First-principles data

Formula & Space group & Method & Remark & Result & experimental value \\
\hline
rock-salt rubidium bromide & - & r2SCANh & - & static dielectric constant κ 4.8 & static permittivity = 4.9 (infrared reflectivity oscillator fit) \\
TbB4 & P4/mbm & SCAN & - & lattice constant a 7.078 angstrom; lattice parameter c 4.014 angstrom & a = 7.122, c = 4.032 Å (UB4 type) \\
LaB6 & Pm-3m & DFT (PBEsol) & - & single-crystal elastic constant C33 489 GPa; single-crystal elastic constant C44 91.0 GPa; single-crystal elastic constant C66 91.0 GPa & C44 = 90.1 GPa (single crystal, 300 K, sound velocity) \\
tetragonal TiRh & - & MS2 & - & ΔHf -0.76 eV/atom & TiRh (phase not stated): formation enthalpy = -143 kJ/mol (calorimetry at 1400 K, high-temperature mixing calorimetry) \\
C-type dysprosia & - & MS2 & - & volume per atom 14.7 Å³ per atom & volume = 15.01 Å³/atom (diffraction) \\
orthorhombic terbium manganite & - & PBEsol+U & on the crystal relaxed again in that, with a U of 3.9 eV on Mn & optical permittivity ε_opt 6.50 & electronic permittivity = 5.73 (orthorhombic distorted perovskite, single crystal, along c, infrared reflectivity) \\
strontium nitrate & Pa-3 & HSE06 hybrid DFT & - & polycrystalline shear modulus G 11.1 GPa; isotropic Young's modulus 29.8 GPa; isotropic Poisson's ratio 0.341; single-crystal elastic constant C11 40.7 GPa; single-crystal elastic constant C12 26.3 GPa; single-crystal elastic constant C13 26.3 GPa & shear modulus = 13.8 GPa (298 K, Hill average of single-crystal elastic constants), Young's modulus = 30.9 GPa (293 K, Hill average of single-crystal elastic constants), Poisson's ratio = 0.347 (293 K, Hill average of single-crystal elastic constants), C11 = 42.55 GPa (293 K, ultrasonic), C12 = 29.21 GPa (293 K, ultrasonic) \\
antifluorite Be2B & Fm-3m & HSE06 hybrid DFT & - & ΔHf 0.09 eV/atom & formation enthalpy = -0.241 eV/atom (298 K) \\